MgLa2Y (space group P4mm) (under biaxial strain of +1.6% in the (001) plane, other dimensions fixed) was studied in MACE-MPA-0 (machine-learned potential), where its strain energy Es equals 3.493 meV/atom and its mean biaxial stress (tension positive) equals 1.044 GPa. ordered Ta3Al0.5Ga0.5 (space group Pm-3) was studied in PBEsol, where its formation energy from the elements equals -0.11 eV atom⁻¹. Within LDA, CuAu-type CuInSe2 (under biaxial strain of +3% in the (001) plane, other dimensions fixed) is found to have a strain energy Es of 17.91 meV/atom and a mean biaxial stress (tension positive) of 3.712 GPa. Within PET-MAD-S 1.6 (machine-learned potential), VMo2NbC4 (space group Cmmm) is found to have a Hill-averaged shear modulus GH of 128.3 GPa, an aggregate Young's modulus Y (VRH) of 331.3 GPa, a Poisson's ratio (Hill) of 0.291, a polycrystalline longitudinal sound velocity of 7.487 km/s, a transverse acoustic velocity vT in polycrystalline form of 4.063 km/s and a Debye temperature from elastic constants of 621.3 K. Within r²SCAN, Cs2La2ZnCdSe6 (space group Amm2) (on the lattice of Cs2La2ZnCdTe6) is found to have a softest optical mode frequency at q = 0 (negative if unstable) of 22.78 cm-1, an average high-frequency dielectric constant of 4.324 and a direction-averaged n(0) of 2.079. CaPdAuGa (space group R3m) was studied in r²SCAN, where its formation energy from the elements equals -0.67 eV atom⁻¹. Experiment gives unstrained NiGe (Pnma) a volume of 13.40 Å³/atom (diffraction). orthorhombic NiGe (space group Pnma) (biaxial ε∥ = -0.8%, (010) plane) was studied in r2SCAN+SOC, where its mean atomic volume equals 13.2 Å3/atom. ordered Ga0.75Al0.25Sb0.25As0.75 (space group Amm2) was studied in PET-MAD-S 1.6 (machine-learned potential), where its Debye temperature from elastic constants equals 313.7 K. Bi2S2Se (space group R-3m) (+1.6% strain along the [1-100] axis, no transverse cell relaxation) was studied in rev-vdW-DF2, where its theoretical Eg (direct) equals 0.469 eV. Within PBEsol, Au2HgSiTe4 (space group I-42m) is found to have a mean atomic volume of 30.2 Å3/atom. CuGeAsS (space group R3m) was studied in vdW-DF-cx, where its mean atomic volume equals 20.5 Å3/atom. In the lab, unstrained ZrSiO4 (zircon, I41/amd) shows a thermal conductivity of 6.1 W/(m K) (ceramic), a thermal conductivity of 0.0401 W/(cm K), or 4.01 W/(m K) (single crystal, in the basal plane, 318.7 K, natural crystal with some impurity) and a thermal conductivity of 4.8 W/(m K) (along c, 298 K). Within PBEsol, ZrSiO4 (space group I41/amd) (-1% biaxial strain in the (110) plane) is found to have a softest optical mode frequency at q = 0 (negative if unstable) of 120.3 cm-1, an average κL at 300 K of 21.84 W/(m·K), a lattice thermal conductivity perpendicular to the c axis at 300 K of 20.65 W/(m·K), a lattice thermal conductivity in the c direction at 300 K of 24.22 W/(m·K) and an orientation-averaged phonon thermal conductivity at 300 K for isotopically pure material of 22.24 W/(m·K). BiGaAlAs3 (space group C2221) was studied in LDA, where its mean atomic volume equals 26.0 Å3/atom. Nb2PtSi2 (space group Immm) was studied in PBEsol, where its softest optical mode frequency at q = 0 (negative if unstable) equals 114.0 cm-1, its electron-phonon coupling strength λ equals 0.296 and its electronic mean free path at T = 300 K equals 7.957 nm. In the lab, unstrained PbO (P4/nmm) shows a smallest direct gap of 2.84 eV (300 K, optical absorption). Within r2SCAN+rVV10, orthorhombic PbO (under biaxial strain of +1% in the (100) plane, other dimensions fixed) is found to have a theoretical Eg (direct) of 2.728 eV. CdSnTe2 (space group R-3m) was studied in r²SCAN, where its formation energy from the elements equals -0.33 eV atom⁻¹. Within r²SCAN, Sr2CdSi (space group Amm2) (on the lattice of Sr2InSi) is found to have an avg. NN distance rNN of 3.048 Å and an avg. NN distance at the Cd site (2 neighbors) of 2.694 Å. Within vdW-DF-cx, cubic spinel CdIn2O4 (biaxial ε∥ = +1%, (110) plane) is found to have a strain energy Es of 1.775 meV/atom and a mean biaxial stress (tension positive) of 1.975 GPa. BaVNiP2 (space group I-4m2) was studied in SevenNet-0 (machine-learned potential), where its c44 equals 33.14 GPa, its Poisson's ratio (Hill) equals 0.332, its polycrystalline longitudinal sound velocity equals 4.917 km/s, its transverse acoustic velocity vT in polycrystalline form equals 2.465 km/s and its Debye temperature from elastic constants equals 306.9 K. AuAgIn (space group P4/nmm) was studied in N12, where its density of states N(E) averaged over approximately EF ± 0.2 eV equals 0.336 states/eV per atom. Within HSE06+D3(BJ), SbTeCl (space group C2/m) is found to have a theoretical energy band gap of 0.53 eV. MgMo2Se4 (space group Fd-3m) was studied in PBEsol (remark: not the ground state), where its c44 equals 21.19 GPa, its maximum local spin moment equals 2.087 Bohr magnetons, its Poisson's ratio (Hill) equals 0.374, its polycrystalline longitudinal sound velocity equals 3.912 km/s, its transverse acoustic velocity vT in polycrystalline form equals 1.754 km/s and its Debye temperature from elastic constants equals 207.5 K. Mg3STe2 (space group P-3m1) was studied in vdW-DF-cx, where its effective mass of electrons equals 0.26 m₀. TiCoSi (space group P-62m) (under uniaxial strain of +2.4% in the [11-20] direction) was studied in HISS, where its density of states N(E) averaged over approximately EF ± 0.2 eV equals 0.360 states/eV per atom, its strain energy Es equals 6.841 meV/atom and its σ (uniaxial, tension positive) equals 7.196 GPa. Within r²SCAN, NaO3 (space group P21) (under uniaxial strain of -1% in the [001] direction) is found to have a softest optical mode frequency at q = 0 (negative if unstable) of 76.57 cm-1. When Al3Zr (I4/mmm) is measured, the formation enthalpy is -196 kJ/mol, or -0.5079 eV/atom (Knudsen effusion). Within LDA, Al3Zr (space group P4/mmm) is found to have a formation energy from the elements of -0.18 eV atom⁻¹. InZn3GaSe6 (space group R3m) was studied in PET-OMAD-S+D3(BJ) (machine-learned potential), where its c44 equals 15.50 GPa and its Poisson's ratio (Hill) equals 0.353. L12 Ag3Mg (space group Pm-3m) was studied in HSE06, where its softest optical mode frequency at q = 0 (negative if unstable) equals 98.95 cm-1. ordered SnS1.75Se0.25 (space group Cm) was studied in HSE06+D3(BJ), where its formation energy from the elements equals -0.60 eV atom⁻¹. Hf3Cu (space group P4/mmm) was studied in HSE06, where its theoretical energy band gap equals 0.00 eV. Within rev-vdW-DF2, Hf3S4Se2 (space group P31m) is found to have a harmonic mean of the directional hole effective masses of 0.390 m₀. TiAs (space group P63/mmc) was studied in LAK, where its density of states N(E) averaged over approximately EF ± 0.2 eV equals 0.467 states/eV per atom.